With HSE06+D3, we obtain for orthorhombic TiGeTe4 (#36) (temperature: 300) a maximum directional lattice thermal conductivity κ_lat at T = 300 K (BTE with HSE06 force constants) of 7.41 W m⁻¹ K⁻¹, an average isotopically pure lattice thermal conductivity at 300 K (BTE, HSE06) of 4.23 W m⁻¹ K⁻¹, a fraction of the scattering of heat-carrying phonons arising from four-phonon (4ph) processes in an HSE06 Boltzmann transport calculation at 300 K of 6.0 %, a phonon MFP at 50% of cumulative κL at 300 K from the HSE06 Boltzmann transport equation of 37.5 nm, a κph(300 K) along a from HSE06 Boltzmann transport calculations of 7.41 W m⁻¹ K⁻¹ and a κph,b (300 K, HSE06 BTE) of 1.65 W m⁻¹ K⁻¹.
Calculations on cubic Mg2Ge3O8 (#212) with G0W0 with the Bethe-Salpeter equation (from r²SCAN) yield a calculated G0W0+BSE optical gap of 5.99 eV, a lowest zero-momentum exciton energy EX (G0W0/BSE) of 6.02 eV and a calculated excitonic binding energy entering the optical bandgap of 0.46 eV.
With HSE06, we obtain for rhombohedral Lu2(CN2)3 (#155) a formation energy of -0.77 eV/atom.
With the Boltzmann equation for a metal (on r²SCAN's electron-phonon coupling, with PBEsol's spin-orbit correction), we obtain for rock salt ScBi (#225) an electron mean free path λ at 300 K (r2SCAN, with any SOC correction) of 21.0 nm, a phonon contribution to the electrical resistivity at 300 K at the r2SCAN level, with any spin-orbit coupling (SOC) correction included of 24.64 micro-ohm cm, a line resistivity at 8 nm linewidth and 300 K (square cross-section, r2SCAN with any spin-orbit coupling correction) of 74.6 micro-ohm cm, an electron Drude lifetime τD at T = 300 K from r2SCAN, with spin–orbit correction if any of 34.2 fs, a r2SCAN electrical resistivity anisotropy ratio (max/min, including any SOC correction) of 1.00 and a phonon-limited resistivity at 300 K along the most conductive direction (r2SCAN, with any spin-orbit correction) of 24.64 micro-ohm cm.
With r2SCAN, we obtain for triclinic BiZrO4 (#2) a volumetric mass density of 7.59 g/cm^3, an E_compound − E_competing phases of 43 meV atom⁻¹ and a cohesion energy of 5.58 eV/atom.
With PBEsol, we obtain for the (312) facet of cubic Ti6AuIn (#200) a WF of 3.71 eV.
Calculations on orthorhombic CaPtIn2 (#63) with r2SCAN yield a volumetric mass density of 8.52 g/cm^3, an E_compound − E_competing phases of -52 meV atom⁻¹, a cohesion energy of 3.96 eV/atom and an electronic density of states at the Fermi level N(EF) of 0.40 per eV per atom.
Calculations on tetragonal RbNa2Ca2Nb5O16 (#123) with r²SCAN with the gap of HSE06, with independent particles yield a largest principal refractive index in the long-wavelength limit of 2.09 and an effective single-oscillator energy of 7.9 eV.
With r2SCAN, we obtain for tetragonal Sr2ZrPt7Ge3 (#119) an atomic volume of 19.1 Å3/atom.
Calculations on cubic Ti3ON3 (#217) with r²SCAN+DMFT at 600 K with no U on the anions yield a conductivity spectral weight from 0 to 0.5 eV in DMFT, normalised to its band-theory value of 96 %, a light transmittance τv (metal film, thickness 10 nm, DMFT) of 70 %, a flat-surface solar absorptivity calculated by DMFT of 67.7 %, a DMFT absorption coefficient at 5000 nm of 16.3 per μm, a R(5000 nm) from DMFT of 76 % and a calculated paramagnetic-state gap in the dynamical mean-field theory calculation of optical properties of 0.0 eV.
With r2SCAN, we obtain for defect chalcopyrite ZnIn2Te4 a κph,a (300 K, r2SCAN BTE) of 3.60 W m⁻¹ K⁻¹, a b-axis κl at T = 300 K obtained by solving the BTE with the r²SCAN functional of 3.60 W m⁻¹ K⁻¹, a lattice thermal conductivity along [001] at 300 K obtained by solving the BTE with r2SCAN force constants of 3.66 W m⁻¹ K⁻¹, a κ-weighted median phonon MFP (r2SCAN, BTE, 300 K) of 79.3 nm, a directionally averaged lattice thermal conductivity κl at 300 K for a monoisotopic composition (Peierls–Boltzmann equation, r2SCAN) of 3.66 W m⁻¹ K⁻¹ and a r2SCAN BTE 4ph share of heat-carrying phonon scattering at T = 300 K of 10.0 %. Experimentally, ZnIn2Te4 (I-4) has a thermal conductivity of 2.1 W/(m K) (300 K).
Calculations on cubic Hg3BeTe4 (#215) with r²SCAN+rVV10 yield a volumetric mass density of 7.44 g/cm^3, an E_compound − E_competing phases of 28 meV atom⁻¹ and a cohesion energy of 2.21 eV/atom.
Calculations on PtTe (R-3m) with isotropic Eliashberg theory in r²SCAN yield an isotropic Eliashberg Tc (r2SCAN) of 0.2 K. In experiments on PtTe (R-3m), the superconducting temperature is 0.57 K (by resistivity, susceptibility and heat capacity, on single crystals).
With r2SCAN, we obtain for the (11-21) facet of hexagonal TiNiGa (#189) an E_surf of 1.89 J m⁻².
Calculations on Sr3LuIrO6 (R-3c) (gap: HSE06, wavelength: 285, period: 100, width: 30, height: 150) with r²SCAN with the gap of HSE06, with independent particles yield a film n at 285 nm of 2.46 and an imaginary refractive index k of the film at 285 nm of 0.36.
With r2SCAN, we obtain for CaNi3 (R-3m) a mean interband contribution to Im ε between 800 and 2500 nm of 42.7, a volume-normalized absorption cross-section of a small spherical particle in water, averaged over λ = 700–1350 nm of 4.9 μm² per μm³ and a volume-normalized absorption cross-section of a small spherical particle in water, averaged over λ = 400–700 nm of 19.7 μm² per μm³.
With HSEsol, we obtain for tetragonal Tl2SeBr4 (#139) (remark: without LO-TO splitting) a highest Γ-point phonon frequency of 169 cm⁻¹.
With r2SCAN, we obtain for orthorhombic HfIrZn (#63) a magnetization M of 0.00 Bohr magnetons per atom.
With evGW0, we obtain for In3Ga5O12 (Ia-3d) a calculated band-gap energy of 4.03 eV.
With HSE06, we obtain for skutterudite Rh2Ge3S3 a calculated band-gap energy of 1.12 eV.
Calculations on monoclinic CaBi4O9 (#13) with r²SCAN+rVV10 yield a κph,a (300 K, r2SCAN BTE) of 1.57 W m⁻¹ K⁻¹, a b-axis κl at T = 300 K obtained by solving the BTE with the r²SCAN functional of 1.47 W m⁻¹ K⁻¹, a lattice thermal conductivity along [001] at 300 K obtained by solving the BTE with r2SCAN force constants of 1.87 W m⁻¹ K⁻¹, a κ-weighted median phonon MFP (r2SCAN, BTE, 300 K) of 17.6 nm, a directionally averaged lattice thermal conductivity κl at 300 K for a monoisotopic composition (Peierls–Boltzmann equation, r2SCAN) of 1.66 W m⁻¹ K⁻¹ and a r2SCAN BTE 4ph share of heat-carrying phonon scattering at T = 300 K of 8.2 %.
Calculations on monoclinic Ca2Ge3O8 (#12) (temperature: 300) with HSE06 yield a maximum directional lattice thermal conductivity κ_lat at T = 300 K (BTE with HSE06 force constants) of 9.84 W m⁻¹ K⁻¹, an average isotopically pure lattice thermal conductivity at 300 K (BTE, HSE06) of 7.60 W m⁻¹ K⁻¹, a fraction of the scattering of heat-carrying phonons arising from four-phonon (4ph) processes in an HSE06 Boltzmann transport calculation at 300 K of 6.0 %, a phonon MFP at 50% of cumulative κL at 300 K from the HSE06 Boltzmann transport equation of 42.3 nm, a κph(300 K) along a from HSE06 Boltzmann transport calculations of 7.27 W m⁻¹ K⁻¹ and a κph,b (300 K, HSE06 BTE) of 6.19 W m⁻¹ K⁻¹.
Calculations on rhombohedral Bi3ScS6 (#148) with strained cells' stresses (r²SCAN) yield a longitudinal (P-wave) modulus fed into AMSET of 71 GPa.
Calculations on MgNi5As2 (I4/mmm) with r2SCAN yield a magnetization M of 0.00 Bohr magnetons per atom.
Calculations on triclinic Ba3Pb2BiO9 (#2) with r2SCAN yield a charge-current spin polarization Pj (majority spin positive) of 0.00 %, a ħω_p (minimum over directions) of 2.64 eV, a largest principal plasma frequency of 3.01 eV, a bulk resistivity times mean free path, ρ0λ of 54.3 10⁻¹⁶ Ω m², a minimum ρλ over the transport axes of 49.3 10⁻¹⁶ Ω m² and a resistivity–mean free path product along the least favorable axis of 62.1 10⁻¹⁶ Ω m².
With r²SCAN with independent particles and HSE06's gap, at long wavelengths, we obtain for monoclinic Bi2(SO4)3 (#15) a long-wavelength birefringence in the independent-particle approximation of 0.056 and a static refractive index in the independent-particle approximation of 1.75.
With r2SCAN, we obtain for RuNbO4 (Cmmm) a formation energy of -2.04 eV/atom.
With r2SCAN, we obtain for hexagonal ScHf3 (#194) an atomic volume of 22.5 Å3/atom.
Calculations on Mg4Te3Se (P-4m2) with r²SCAN with independent particles and G0W0's gap, at 589 nm yield a Δn at 589 nm (for hν < direct Eg) of 0.011 and a sub-direct-gap refractive index n(589 nm) of 2.20.
With r2SCAN, we obtain for the (211) facet of Nb5SiB2 T2 phase an E_surf of 2.90 J m⁻².
With r2SCAN, we obtain for L12 Cu3Al a magnetization M of 0.00 Bohr magnetons per atom.
With r2SCAN, we obtain for the (010) surface of SrZn3O4 (Cm) an E_surf of 0.93 J m⁻².